At the DFT (PBEsol) level, rhombohedral SnPbSTe in R3m, no. 160 shows an E_f of -0.40 eV/atom.
When NbC (Fm-3m) is measured, the formation enthalpy is -141 kJ/mol. According to DFT (PBE), rock-salt NbC in Fm-3m, no. 225 (remark: doubtful: it includes the strain energy of another functional's geometry) has an E_f of -0.60 eV/atom.
At the PBE+U level, tetragonal Cs2CuNiF6 in P4/mmm, no. 123 shows an E_f of -2.41 eV/atom.
At the SevenNet-0 (machine-learned potential) level, monoclinic ordered PtGe0.125Si0.875 in Cm, no. 8 shows an E_f of -0.65 eV/atom.
At the SevenNet-0 (machine-learned potential) level, tetragonal LiBiGe2O6 in P4/mmm, no. 123 shows an E_f of -1.47 eV/atom.
At the r2SCAN meta-GGA level, rhombohedral BiAlO3 in R3c (remark: doubtful: it includes the strain energy of another functional's geometry) shows an E_f of -2.31 eV/atom.
At the DFT (PBE) level, Fe4Co2PtNi in Amm2 (remark: doubtful: it includes the strain energy of another functional's geometry) shows an E_f of -0.03 eV/atom.
As measured, Li3PO4 (Pmn21) has a formation enthalpy of -2096 kJ/mol (powder, 298.15 K, evaluated thermochemical data). According to DFT-LDA, Li3PO4 in Pnma (remark: doubtful: it includes the strain energy of another functional's geometry) has an E_f of -2.64 eV/atom.
When SiO2 (P41212) is measured, the formation enthalpy is -909.5 kJ/mol (α-cristobalite, 298 K). At the vdW-DF-C09 level, low cristobalite (SiO2) shows an E_f of -2.75 eV/atom.
According to DFT (PBEsol), Ca2ZrSnO6 in P4/mmm has an E_f of -2.73 eV/atom.
At the RPBE level, L12 NiAu3 shows an E_f of 0.10 eV/atom.
According to DFT (PBEsol), GeSi4C5 in R3m (remark: doubtful: it includes the strain energy of another functional's geometry) has an E_f of -0.13 eV/atom.
At the DFT (PBEsol) level, rhombohedral ordered AlP0.6As0.2Sb0.2 in R3m, no. 160 (remark: doubtful: it relaxed to a cell whose proportions differ from the given one's by over 8%) shows an E_f of -0.40 eV/atom.
At the PET-OMat-S (machine-learned potential) level, hexagonal SnCdS2 in P-6m2, no. 187 (remark: doubtful: it includes the strain energy of another functional's geometry) shows an E_f of -0.30 eV/atom.
At the PBE+D3(BJ) level, ReMoSe4 in P-6m2 shows an E_f of -0.38 eV/atom.
At the PET-OMat-S (machine-learned potential) level, GeSi3C3Sn in P3m1 shows an E_f of 0.31 eV/atom.
According to LAK, orthorhombic AgCu5Sn2 in Amm2, no. 38 (remark: doubtful: it includes the strain energy of another functional's geometry) has an E_f of 0.12 eV/atom.
According to DFT (PBE), orthorhombic La2Ag3Cu3Al4 in Amm2, no. 38 has an E_f of -0.35 eV/atom.
At the AM05 level, trigonal ordered In0.25Ga0.75P0.75As0.25 in P3m1, no. 156 shows an E_f of -0.30 eV/atom.
According to PET-OMAD-S (machine-learned potential), orthorhombic InGaAsBi in Pmm2, no. 25 has an E_f of -0.05 eV/atom.
At the DFT (PBE) level, trigonal Ti4BNS2 in P-3m1, no. 164 (remark: doubtful: it includes the strain energy of another functional's geometry) shows an E_f of -1.34 eV/atom.
According to rev-vdW-DF2, monoclinic SnWTe4 in P2/m, no. 10 has an E_f of 0.01 eV/atom.
At the DFT (PBE) level, Heusler Ru2FeSn shows an E_f of 0.00 eV/atom.
According to PET-OMat-S (machine-learned potential), monoclinic ordered PbSi0.5Ge1.5 in Cm, no. 8 has an E_f of 0.22 eV/atom.
At the PBE+D3(BJ) level, rhombohedral BiSbS3 in R3m, no. 160 shows an E_f of -0.40 eV/atom.
At the DFT (PBEsol) level, tetragonal K2BiNbO6 in P4/mmm, no. 123 shows an E_f of -1.83 eV/atom.
At the PBE+D3 level, rhombohedral ordered GaSe0.5S0.5 in R3m, no. 160 shows an E_f of -0.65 eV/atom.
According to DFT (PBEsol), tetragonal NaLaTi2O6 in I-42m, no. 121 has an E_f of -3.15 eV/atom.
According to DFT (PBE), rhombohedral ordered CdSe0.5Te0.5 in R-3m, no. 166 has an E_f of -0.36 eV/atom.
According to SevenNet-l3i5 (machine-learned potential), hexagonal Li3Ag in P6_3/mmc, no. 194 has an E_f of -0.16 eV/atom.
At the optB88-vdW level, HfVAlC in P-3m1 (P-3m1 order with 25% unlike pairs) (remark: doubtful: it includes the strain energy of another functional's geometry) shows an E_f of -0.61 eV/atom.
At the PET-OMat-S (machine-learned potential) level, rhombohedral Ga5AlAs3Sb3 in R3, no. 146 shows an E_f of -0.21 eV/atom.